[DFT-PBEsol] ordered PtSi₀.₅Sn₀.₅ [Fdd2, no. 43]: density of states N(E) averaged over approximately EF ± 0.4 eV = 0.395 states/eV per atom, G_Hill = 36.81 GPa, Young's modulus (Voigt–Reuss–Hill average) = 102.7 GPa, Voigt-Reuss-Hill Poisson ratio ν_VRH = 0.394, longitudinal sound velocity vl (polycrystalline) = 4.077 km/s, transverse elastic wave velocity in the polycrystal = 1.702 km/s
[DFT-PBEsol] Fe8RuNi [P3m1]: magnetic moment per atom = 0.1 μB per atom
[vdW-DF-cx] CaSnAs₂O₈ [C2/m, no. 12]: E_f = -1.7 eV per atom
[DFT-PBEsol] PdNi₂Al [P4/mmm, no. 123]: E_f = -0.5 eV per atom
[hybrid DFT (HSE06)] AgAlS₂ [R3̄m, no. 166]: electron band mass = 0.41 m_0
[N12] Ti₂SiGeO₈ [Pmma, no. 51], on the lattice of Sn2SiGeO8: calculated Eg = 1.0 eV
[hybrid DFT (HSE06)] FrKNaP [P3̄m1, no. 164]: calculated minimum direct energy gap = 0.377 eV, G_Hill = 4.13 GPa, Young's modulus (Voigt–Reuss–Hill average) = 9.99 GPa, elastic stiffness c11 = 28.80 GPa, elastic stiffness c12 = 7.76 GPa, elastic stiffness c13 = 1.52 GPa
[DFT (r2SCAN)] CrMoB4 [P6/mmm]: magnetic moment per atom = 0.4 μB per atom
[DFT (r2SCAN)] Y₃AlTe₆ [R3̄, no. 148]: hole conductivity effective mass (directional harmonic mean) = 0.285 m_0
[DFT (r2SCAN)] BaHSeBr [P63mc]: mean atomic volume = 31 Å³/atom
[DFT (r2SCAN)] Ti4CdSb [P-6m2]: E_f = -0.2 eV per atom
[PET-MAD-S 1.6 (machine-learned potential)] Gd2S3-type Y₂O₃, +1.6% biaxial strain in the (001) plane: ΔE vs. the undeformed cell = 5.655 meV/atom, average of the two in-plane principal stresses (tension taken as positive) = 4.267 GPa
[DD-RSH-CAM] Ta₂O₅ [C2/m, no. 12]: calculated Eg = 6.2 eV; vs measured: Ta2O5 (phase not stated): band gap = 4.1 eV (approximate value)
[hybrid DFT (HSE06)] NbMoCo [Cm, no. 8]: calculated Eg = 0.0 eV
[TM] Mg₆OsS₆O₂ [I4/mmm, no. 139]: mean atomic volume = 17 Å³/atom
[rev-vdW-DF2] Ti₅Ag₃Ga₂ [P3m1, no. 156] (remark: doubtful: it includes the strain energy of another functional's geometry): E_f = 0.0 eV per atom
[hybrid DFT (HSE06)] Ru₂Ir₄CoCu [C222, no. 21]: density of states N(E) averaged over approximately EF ± 0.2 eV = 0.609 states/eV per atom, DOS spin polarization near EF = -22.99 %, maximum site-projected spin moment = 2.295 μ_B
[MACE-MPA-0 (machine-learned potential)] SrAuO₂ [Cmmm, no. 65]: bulk elastic modulus = 86 GPa
[DFT (r2SCAN)] Y3SnC [Pm-3m]: E_f = -0.8 eV per atom
[SOGGA] Cu3SbTe4 [I-42m]: E_f = 0.0 eV per atom
[DFT (r2SCAN)] zinc-blende ZnSe [F-43m]: calculated Eg = 1.9 eV; vs measured: band gap = 2.58 eV (sphalerite, at Γ)
[hybrid DFT (HSE06)] RbAuS₂ [Cmcm, no. 63]: E_f = -0.6 eV per atom
[DFT-PBEsol] CaHfSiGeO₇ [P1, no. 1] (remark: doubtful): hole conductivity effective mass (directional harmonic mean) = 3.119 m_0
[evGW0@PBEsol] CSe2 [Pa-3]: calculated minimum direct energy gap = 4.605 eV
[BEEF-vdW] Ba₄Pd₄Li₃AuZn₄ [R3m, no. 160]: density of states N(E) averaged over approximately EF ± 0.4 eV = 0.511 states/eV per atom
[rev-vdW-DF2] brucite-type H₂FeO₂: elastic stiffness c44 = 30.70 GPa, maximum site-projected spin moment = 3.602 μ_B, Voigt-Reuss-Hill Poisson ratio ν_VRH = 0.272; vs measured: ordered moment = 3.5 μB (for Fe, 10 K, neutron powder diffraction)
[PET-OMat-S (machine-learned potential)] Ca₂IrPdZn [Imm2, no. 44]: E_f = -0.6 eV per atom
[DFT (r2SCAN)] NaCuMnSe2 [Cm], +1.6% biaxial strain in the (001) plane, other dimensions held: nearest-neighbor distance averaged over all atoms = 2.595 Å, shortest Cu–neighbor distance in the first coordination shell = 2.517 Å, distance from Cu to its farthest first-shell neighbor = 2.956 Å
[DFT (r2SCAN)] CaGe4O9 [C2], -0.5% biaxial strain in the (010) plane: ΔE vs. the undeformed cell = 0.569 meV/atom, average of the two in-plane principal stresses (tension taken as positive) = -1.182 GPa
[DFT-PBEsol] MoNi₂Cu [I4/mmm, no. 139], on the lattice of MoPd2Cu: magnetic moment per atom = 0.0 μB per atom
[DFT-PBEsol] Zr2Au2C [R-3m], on the lattice of Ti2Au2C: elastic stiffness c33 = 519.1 GPa, elastic stiffness c44 = 130.4 GPa, Voigt-Reuss-Hill Poisson ratio ν_VRH = 0.352, longitudinal sound velocity vl (polycrystalline) = 5.504 km/s, transverse elastic wave velocity in the polycrystal = 2.632 km/s, elastic-constant Debye temperature TD = 363.2 K
[SCAN+rVV10] ordered LaAs₀.₈P₀.₂ [I4/mmm, no. 139]: mean atomic volume = 29 Å³/atom